With DFT-PBEsol, we obtain for a 2D form of gallium selenide GaSe (remark: without LO-TO splitting) a highest optical phonon frequency at Γ of 312 cm-1. Calculations on InAlPSb (Pmm2) with PBEsol+D3(BJ) (remark: without LO-TO splitting) yield a highest optical phonon frequency at Γ of 390 cm-1. Calculations on rocksalt SrO with SCAN (remark: without LO-TO splitting) yield a highest optical phonon frequency at Γ of 221 cm-1. When it is measured, the highest zone-centre phonon is 227 cm⁻¹ (infrared dielectric response). With DFT-PBEsol, we obtain for the zinc telluride ZnTe (P63mc, #186) (remark: without LO-TO splitting) a highest optical phonon frequency at Γ of 196 cm-1. In experiments on ZnTe (F-43m), the highest zone-centre phonon is 176.8 cm⁻¹ (inelastic neutron scattering at room temperature).